Simulation summary

Crystal & Symmetry & Case & experiment & Method & Remark & Result \\
\hline
TaNbMoP3 & P3m1 & +2% biaxial strain in the (0001) plane & - & PET-MAD-S 1.6 (machine-learned potential) & - & energy relative to the unstrained cell 10.78 meV/atom; mean in-plane stress, positive in tension 5.545 GPa \\
Al4Br7 & R-3m & - & - & LDA & - & hole mass (harmonic mean over directions) 2.130 m_e \\
hexagonal-diamond Ge & - & +3.6% biaxial strain in the (0001) plane & unstrained Ge (4-layer polytype, P63/mmc): highest zone-centre phonon = 299 cm⁻¹ (powder, Raman) & SevenNet-l3i5 (machine-learned potential) & without LO-TO splitting & highest zone-center phonon 215 cm⁻¹ \\
ScAlN2 & P4/mmm & - & - & GW (G0W0@PBE) & - & computed band gap 1.74 eV \\
NaMoO$_{2}$ & R$\bar{3}$m, no. 166 & - & a = 2.92, c = 17.12 Å (α-NaFeO2 type) & PBEsol & - & lattice constant a 2.826 Å; lattice constant c 17.73 Å; density 6.133 g/cm³; mean distance to the nearest neighbour 2.160 Å \\
Ca$_{3}$Ga$_{2}$O$_{5}$Cl$_{2}$ & I4/mmm, no. 139 & - & - & LDA & - & formation energy -2.80 eV per atom \\
AuGa3 & Pm-3n & - & - & r2SCAN+SOC & - & volume 17.5 Å³ per atom \\
In$_{2}$GaAlSbAs$_{3}$ & Cm, no. 8 & -1.5% uniaxial strain along [100] & - & PBE & - & computed band gap 0.00 eV \\
B1 HfN & - & on the lattice of HfC & - & LDA & - & density of states within about 0.2 eV of the Fermi level 0.322 states/eV per atom; mean Fermi velocity 10.46 10⁵ m/s \\
MnCoP & P-62m & +2.4% biaxial strain in the (0001) plane & - & PBE & - & computed band gap 0.00 eV \\
In$_{2}$ScGa$_{2}$AlN$_{6}$ & Cm, no. 8 & +1% uniaxial strain along [001] & - & PBEsol & - & lattice constant a 12.16 Å; lattice constant b 3.325 Å; lattice constant c 7.980 Å; density 5.589 g/cm³; mean distance to the nearest neighbour 1.977 Å; shortest distance from N to its first shell of neighbours 1.888 Å \\
KMgH$_{3}$ & Pm$\bar{3}$m, no. 221 & +1.5% biaxial strain in the (001) plane & - & HSEsol & - & computed band gap 3.37 eV \\
α-Ti & - & - & shear modulus = 42 GPa (α (hcp), polycrystal, 298 K), Young's modulus = 110 GPa (annealed), C11 = 162 GPa (hexagonal, single crystal, 298 K), C12 = 92 GPa (hcp alpha, single crystal, ultrasonic), C13 = 69 GPa (hcp alpha, single crystal, ultrasonic) & PBEsol & - & density of states within about 0.2 eV of the Fermi level 1.054 states/eV per atom; shear modulus (Hill average) 43.60 GPa; Young's modulus (Hill average) 116.6 GPa; elastic constant C11 177.9 GPa; elastic constant C12 94.91 GPa; elastic constant C13 83.12 GPa \\
Hf$_{3}$TiSe$_{8}$ & - & freestanding sheet, +0.5% uniaxial strain in its plane, at right angles to a shortest lattice vector & - & HSE06 & - & computed band gap 0.95 eV \\
NbWTe4 & P-6m2, no. 187 & uniaxial strain ε = -1% along [1-100] & - & rev-vdW-DF2 & - & lattice constant a 3.576 Å; lattice constant c 13.93 Å; density 8.419 g/cm³; mean distance to the nearest neighbour 2.763 Å; shortest distance from Nb to its first shell of neighbours 2.786 Å; longest distance from Nb to its first shell of neighbours 2.794 Å \\
Mo3CrN4 & P2/m & +2% biaxial strain in the (001) plane & - & PBE & doubtful & volume 9.9 Å³ per atom \\